First-principles data

Q: What does hybrid DFT (HSE06) give for Sn at a substitutional site in fcc Ni (sublattice concentration 1/27) (remark: doubtful: the cells may be in different spin or electronic states, so their differences needn't come from the stated change)?
A: The density of states N(E) averaged over approximately E_F ± 0.4 eV is 0.318 states/eV per atom, the spin polarization near the Fermi level is -20.14 %, the net spin magnetisation per cell is 22.61 μ_B and the max. atomic spin moment m_s is 1.093 μ_B.

Task: estimate the HISS+SOC result for LaIr2GeP (P4/nmm, No. 129).
Answer: density of states N(E) averaged over approximately E_F ± 0.2 eV 0.300 states/eV per atom

Q: What does DFT-PBEsol give for a neutral Cr vacancy (next to 9 Cr and 5 V) in V3Cr5 (P4/mmm, No. 123) (Cr-rich case, periodic cell with 32 atoms)?
A: The formation enthalpy is 3.47 eV.

Q: What does DFT (r2SCAN) give for TaIrCo4 (F-43m)?
A: The density of states N(E) averaged over approximately E_F ± 0.4 eV is 0.991 states/eV per atom, the spin polarization near the Fermi level is -59.39 % and the max. atomic spin moment m_s is 1.916 μ_B.

Q: What does rVV10 give for substitutional Ni on the Nb site in 1T-NbSe2 (sublattice concentration 1/9)?
A: The ΔE_sub is 2.05 eV.

Task: estimate the hybrid DFT (HSE06) result for substitutional Ti on the Nb site (site 2 of 2) in TaNb2WP4 (Pmm2, No. 25) (sublattice concentration 1/8).
Answer: density of states N(E) averaged over approximately E_F ± 0.4 eV 0.262 states/eV per atom

Task: estimate the DFT (r2SCAN) result for substitutional Si on the As site (site 2 of 2) in InGa2P2As (P3m1, No. 156) (sublattice concentration 1/6).
Answer: unit-cell parameter a 4.005 Å, unit-cell edge length c 19.72 Å, average bond length at the dopant site (4 nearest neighbors) 2.439 Å and volumetric strain based on volume per atom -0.258 %

Q: What does DFT (r2SCAN) give for the VAl12(001) surface (Im-3, No. 204) (11.3 Å thick film)?
A: The avg. NN distance r_NN is 2.667 Å, the film thickness (nucleus to nucleus) is 9.969 Å and the closest atom–atom distance is 2.626 Å.

Task: estimate the DSH result for a neutral S vacancy (site 2 of 3) in CsGaS3 (P2_1/c, No. 14) (periodic cell with 40 atoms).
Answer: calculated largest eigenvalue gap in the neighborhood of the Fermi level 5.066 eV and calculated E_LUMO − E_HOMO 5.066 eV
Experiment gives undoped CsGaS3 (P21/c) a band gap of 2.78 eV (powder, optical absorption edge).

Q: What does PET-OMat-S (machine-learned potential) give for Mg5Rh4In (P4/mmm)?
A: The Voigt–Reuss–Hill shear modulus is 43.31 GPa, the Young's modulus (Voigt–Reuss–Hill average) is 110.8 GPa, the elastic modulus C11 is 139.4 GPa, the elastic modulus C12 is 64.47 GPa, the elastic modulus C13 is 63.25 GPa and the elastic modulus C33 is 102.4 GPa.

Q: What does HISS give for a (110) slab of SrCaMgP2 (thickness ≈ 8 Å, indices referred to the ordered cell, Hg substituted for the outermost Ca)?
A: The CBM depth below vacuum is 2.64 eV.

Task: estimate the HISS+SOC result for a neutral Sn vacancy in a sheet of SnTeS4 (36-atom cell) (remark: doubtful).
Answer: calculated largest eigenvalue gap in the neighborhood of the Fermi level 0.879 eV and calculated E_LUMO − E_HOMO 0.879 eV

Task: estimate the DFT (r2SCAN) result for the Ca2Pd6As3(10-10) surface (P-62m, No. 189) (18.9 Å thick film).
Answer: density of states N(E) averaged over approximately E_F ± 0.2 eV 0.306 states/eV per atom

Q: What does BEEF-vdW give for CoFePtNi (P2/m, No. 10)?
A: The density of states N(E) averaged over approximately E_F ± 0.4 eV is 0.917 states/eV per atom, the spin polarization near the Fermi level is -60.93 % and the max. atomic spin moment m_s is 2.793 μ_B.

Task: estimate the r2SCAN+rVV10 result for substitutional Sb on the Ge site (site 1 of 4) in Ni6PtGe4 (P3m1, No. 156) (sublattice concentration 1/12).
Answer: ΔE_sub -0.21 eV

Q: What does DFT (LDA) give for the AuInSb(11-20) surface (P3m1, No. 156) (10.1 Å thick film)?
A: The density of states N(E) averaged over approximately E_F ± 0.2 eV is 0.520 states/eV per atom.

Q: What does DFT-PBEsol give for the MgNi2P2(100) surface (I4/mmm, No. 139) (7.6 Å thick film)?
A: The density of states N(E) averaged over approximately E_F ± 0.2 eV is 0.468 states/eV per atom.

Q: What does DFT (r2SCAN) give for substitutional P on the S site (next to 3 In and 1 Rh) in RhIn2S4 (Imma, No. 74) (sublattice concentration 1/16)?
A: The ΔE_sub is 0.95 eV.

Q: What does DFT (r2SCAN) give for substitutional Co on the Si site in Mn5Si3-type Ti5Si3 (sublattice concentration 1/12)?
A: The unit-cell parameter a is 7.428 Å, the unit-cell edge length c is 5.116 Å, the average bond length at the dopant site (11 nearest neighbors) is 2.668 Å and the volumetric strain based on volume per atom is -0.473 %.

Q: What does r2SCAN+D4 give for Rb2SbF5 (Cmcm, No. 63) (remark: doubtful)?
A: The m_h* (harmonic average over directions) is 7.238 mₑ.

Q: What does HSE12 give for Pb3Sn2HgTe6 (Pm) (remark: doubtful: the average over energy may be far from the value at the Fermi level itself, and can even change the other way)?
A: The density of states N(E) averaged over approximately E_F ± 0.4 eV is 0.099 states/eV per atom.

Task: estimate the hybrid DFT (HSE06) result for substitutional P on the C site in trigonal Ti2C (R-3m, No. 166) (sublattice concentration 1/12) (remark: doubtful: it includes the strain energy of another functional's geometry).
Answer: ΔE_sub 0.82 eV

Q: What does hybrid DFT (HSE06) give for the In3GaAl2N6(100) surface (C2, No. 5) (9.9 Å thick film)?
A: The ionization potential is 5.83 eV.

Task: estimate the HSEsol result for the (001) surface of B-Ta2O5 (C2/c) (8.0 Å film).
Answer: calculated direct gap E_g,dir 4.436 eV
Measurements on bulk Ta2O5 (Amm2) find a band gap of 4.0 eV (powder, diffuse reflectance).